First-principles data

Ca2Pd3 (space group Cmce), (110) surface plane, d_slab = 7.0 Å | r2SCAN | work function: 3.6 eV
GaAlS2Se (space group Cm), (010) surface, 11.2 Å film | PBEsol+D3(BJ) | electron affinity: 4.2 eV
NbRu2Al (space group Fm-3m), Mn-for-Nb substitution (Mn(Nb)), 1-in-8 replacement | rVV10 | substitution energy: 1.0 eV
KRh2P2 (space group I4/mmm), (101) surface plane, d_slab = 3.7 Å | vdW-DF-cx | density of states within about 0.2 eV of the Fermi level: 0.921 states/eV per atom
TiSiGe (space group Fdd2) | vdW-DF2 (remark: doubtful: it includes the strain energy of another functional's geometry) | energy of mixing from TiSi2 and TiGe2 in the Fddd structure: 35.34 meV/atom
SrCa2Al, thin (110)-oriented layer, ~8 Å thick, indexed on the ordered crystal's axes | r2SCAN | calculated band gap: 0.0 eV
TiAlN (space group I-4m2), (100) surface plane, d_slab = 6.2 Å | rMS-RPBEl (remark: doubtful: it includes the strain energy of another functional's geometry) | surface energy: 1.0 J/m²
Bi3TeSe3 (space group P2_1/m) | r2SCAN | density of states within about 0.4 eV of the Fermi level: 0.323 states/eV per atom
VMo2 (space group I4/mmm) | PBEsol | formation energy: -0.1 eV per atom
CdS (space group Pmmn), (010) surface, 6.4 Å film | HSE06 | calculated smallest direct gap: 2.660 eV; vs lab value: bulk CdS (P63mc): band gap = 2.4 eV (295 K)
m-HfO2, Mg-for-Hf substitution (Mg(Hf)), 1-in-8 replacement | mBEEF | net spin moment of the cell: 2 μB | largest spin moment on one atom: 0.574 μB
Hf2S3 (space group C2/m), (010) surface, 21.2 Å film | HSE03 | work function: 3.9 eV
Li2PbO3 (space group C2/c), (010) surface plane, d_slab = 13.9 Å | LDA | ionization energy: 5.6 eV
Zn3Ta2O8 (space group C2/c), As-for-Zn substitution (As(Zn)) (site 1 of 2), 1-in-6 replacement | DD-r2SCANH (remark: doubtful) | calculated widest gap near the Fermi level: 2.464 eV; vs lab value: undoped Zn3Ta2O8 (C2/c): band gap = 4.5 eV (powder, UV-Vis diffuse reflectance)
EuGa (space group C2/m), (001) surface plane, d_slab = 5.2 Å | r2SCAN (remark: doubtful: it includes the strain energy of another functional's geometry) | surface energy: 0.7 J/m²
RbLiTe (space group P4/nmm) | HSE06 | calculated widest gap near the Fermi level: 3.099 eV | calculated gap between filled and empty levels: 3.099 eV